GGA-PBE gives neutral aluminum on the ruthenium site (AlRu) in LaAlRu [Imma] ((001) biaxial strain ε = +2.25% (indexed on the ordered crystal's axes), 24 atoms per cell) an average outward relaxation of the first-neighbor shell around the defect of 0.073 Å and a maximum host-atom displacement of 0.261 Å.
LDA predicts that a (1 0 0)-oriented ordered Hf0.5Ti0.5O2 surface [P-421m] (9.4-Å-thick slab) has an ionization potential of 7.9 eV.
MACE-MPA-0 (machine-learned potential) gives In2Sc3GaN6 [Cm] a bulk modulus B of 124 GPa.
r²SCAN predicts that a two-dimensional (2D) nanosheet of BP [P63/mmc] (1-layer) has an ionization potential of 5.3 eV.
GGA-PBEsol predicts that CaCdBi4O12 [Pm] has a m_e* of 0.56 m_0.
HSE gives a (11-20)-oriented Al3P2As surface [P3m1] (7.8-Å-thick slab) a computed minimum direct band gap of 2.144 eV.
r²SCAN gives CdSnO3 [R32] a computed largest E_g near the Fermi energy of 1.180 eV and a computed electronic gap between occupied and empty levels of 1.180 eV. When CdSnO3 (Pnma) is measured, the band gap is 3.0 eV (powder).
r2SCAN+rVV10 predicts that a (0 0 1)-oriented rocksalt PbS surface (12.1-Å-thick slab) has a surface formation energy of 0.3 J/m^2.
SevenNet-l3i5 (machine-learned potential) gives LuLaPt2Bi2 [R3m] a bulk modulus B of 80 GPa.
GGA-PBEsol predicts that a (1 0 0)-oriented ScVSn2 surface [Pmn21] (6.4-Å-thick slab) has a surface formation energy of 0.9 J/m^2.
GGA-PBEsol gives SiO2 [Pna21] (remark: doubtful: it includes the strain energy of another functional's geometry) a formation energy from the elements of -2.9 eV/atom. When SiO2 (α-tridymite) is measured, the formation enthalpy is -909.06 kJ/mol (298 K).
GGA-PBE predicts that Y2HfB6 [R-3m] (remark: doubtful: it includes the strain energy of another functional's geometry) has a mixing energy relative to YB2 and HfB2 in the P6/mmm structure of 31.11 meV atom⁻¹.
r²SCAN gives Hf2SnS6 [C2/m] a computed minimum direct band gap of 1.712 eV.
RPBE gives a (1 1 0)-oriented ordered Ge0.5Si0.5O2 surface [C2221] (5.1-Å-thick slab) an ionization potential of 8.1 eV.
GGA-PBE gives a (1 1 0)-oriented CsLiCrO4 surface [F-43m] (14.5-Å-thick slab) (remark: doubtful) an avg. NN distance r_NN of 1.905 Å, a film thickness (nucleus to nucleus) of 13.95 Å and a shortest interatomic contact of 1.622 Å.
LDA gives Bi2Sb2SeTe5 [Pm] (remark: without LO-TO splitting) an ω_max(Γ) of 162 cm^-1.
GGA-PBEsol gives a film with its surfaces parallel to the (110) planes of CuCl (ca. 9 Å thick, outermost chlorine exchanged for iodine) an avg. NN distance r_NN of 2.308 Å, a thickness d from the bottommost to the topmost atom of 8.704 Å and a minimum distance d_min from a substitution site to any atom in the rest of the slab of 2.484 Å.
rigid-ion Morse (force field) gives the (100) surface of Sr2ZrTiO6 [I4/m] (8.4 Å film) a surface formation energy of 1.7 J/m^2.
GGA-PBEsol predicts that the (100) surface of Co2NiCu [I4/mmm] (6.9 Å film) has an avg. NN distance r_NN of 2.383 Å, a film thickness (nucleus to nucleus) of 5.297 Å and a shortest interatomic contact of 2.337 Å.
r2SCAN+D3(BJ) predicts that a two-dimensional (2D) nanosheet of In4Te2SeS [Cm] (2-layer slab) has an avg. NN distance r_NN of 2.699 Å, a thickness d from the bottommost to the topmost atom of 14.10 Å and a mean layer spacing of 8.632 Å.
r2SCAN+SOC gives a (0 1 0)-oriented WMoGe2Si2 surface [Amm2] (4.6-Å-thick slab) (remark: doubtful: it includes the strain energy of another functional's geometry) a surface formation energy of 1.9 J/m^2.
GGA-PBE gives antimony on the silicon site (SbSi) (next to 2 Ge, 3 Si and 5 W) in W3Ge2Si4 [C2/m] (on 1 of 12 sublattice sites) an a-axis length of 8.728 Å, a unit-cell parameter b of 3.294 Å, a unit cell dimension c of 9.897 Å, a ⟨d_NN⟩ (dopant site, 10-fold coordination) of 2.758 Å and a relative change in volume per atom of 2.700 %.
r2SCAN+D3(BJ) gives a two-dimensional (2D) nanosheet of In3Ga3S2Se4 [Cm] (2-layer slab) an avg. NN distance r_NN of 2.472 Å, a thickness d from the bottommost to the topmost atom of 13.73 Å and a mean layer spacing of 8.261 Å.
PBE+D3(BJ) gives ordered P2Se2.5S0.5 [Cm] a polycrystalline shear modulus in the Voigt-Reuss-Hill approximation of 26.33 GPa, an E_Hill of 61.17 GPa and a frequency of the highest optical mode at Γ in the computed cell of 362.7 cm^-1.